Computed values

Within DFT-PBEsol, Zr2VCo2Cu (P-1, #2) is found to have a cell volume per atom of 14.2 Å^3/atom.
Within DFT-HSE06, BaCoC2O6 (R-3m, #166) (spins alternating (10-10) planes) is found to have a net magnetization of 0.00 μB/atom.
Ti4PtGa (I422) (on the lattice of Zr4PtGa) was studied in MS-B86bl, where its N(E) within ~0.2 eV of EF equals 1.851 states/eV per atom.
Experiment gives ScCo2Sn (Fm-3m) a saturation moment per atom of 0.255 μB (at 4.2 or 5 K). Within DFT-HSE06, ScCo2Sn (Pm-3m) is found to have a net magnetization of 0.47 μB/atom.
Measurements on Ga2O3 (C2/m) find a volume of 10.44 Å³/atom (273 K, diffraction). gallium oxide (Ga2O3) (P63/mmc, #194) was studied in LC-ωPBE, where its cell volume per atom equals 10.0 Å^3/atom.
Ru3GaGe2 (P63/mmc, #194) was studied in DFT (LDA) (remark: doubtful: it includes the strain energy of another functional's geometry), where its total energy with respect to the P6/mmm configuration with 60% unlike-atom pairs equals 85.88 meV atom⁻¹.
Within N12, FePdCu2 (I-4m2, #119) (spins parallel) is found to have a N(E) within ~0.4 eV of EF of 0.868 states/eV per atom, an electron spin polarization in an energy window around EF of -67.24 % and a highest spin moment of any atom of 2.738 Bohr magnetons.
Within r²SCAN+rVV10, Pd2S3 (R-3m) is found to have a N(E) within ~0.2 eV of EF of 0.538 states/eV per atom, a modulus of rigidity (Hill average) of 35.93 GPa, a VRH Young's modulus of 93.61 GPa, an elastic stiffness constant C11 of 141.7 GPa, an elastic stiffness constant C12 of 73.19 GPa and an elastic stiffness constant C13 of 52.81 GPa.
Within MACE-MPA-0+D3(BJ) (machine-learned potential), Li9NO3 (Pm-3m, #221) (remark: without LO-TO splitting) is found to have an ω_max(Γ) of 812 cm⁻¹.
Ta6FeBi2 (P-62m, #189) (on the lattice of Zr6FeBi2) was studied in DFT-r2SCAN, where its N(E) within ~0.2 eV of EF equals 1.167 states/eV per atom.
In the lab, unstrained CdO (Fm-3m) shows a volume of 12.95 Å³/atom (diffraction). rock salt cadmium oxide (+0.75% uniaxial strain along [001]) was studied in PET-OMAD-S (machine-learned potential), where its cell volume per atom equals 13.0 Å^3/atom.
Within DFT-PBEsol, chalcopyrite cadmium tin phosphide (I-42d, #122) (-1% biaxial strain in the (100) plane) is found to have a cell volume per atom of 24.9 Å^3/atom.
Within PBEsol+DMFT, MgCrRh2 (P4/mmm, #123) is found to have a largest lasting magnetic moment of any d shell in the paramagnetic regime of 2.810 Bohr magnetons and a largest unscreened (instantaneous) d-shell local moment of 3.238 Bohr magnetons.
Within DFT-r2SCAN, Pd9AlSn2 (P4/mmm, #123) is found to have a N(E) within ~0.4 eV of EF of 0.570 states/eV per atom.
Within MACE-MPA-0 (machine-learned potential), CoAu2Sn4 (C2/m, #12) is found to have a formation energy of -0.12 eV atom⁻¹.
Within MACE-MPA-0 (machine-learned potential), WRu3FeSi5 (P4mm) is found to have an elastic stiffness constant C44 of 78.72 GPa, a Poisson's ratio (Voigt–Reuss–Hill average) of 0.354, a vL (polycrystal) of 6.721 km s⁻¹, a polycrystalline shear wave velocity of 3.193 km s⁻¹ and an elastic Debye temperature θD of 461.0 K.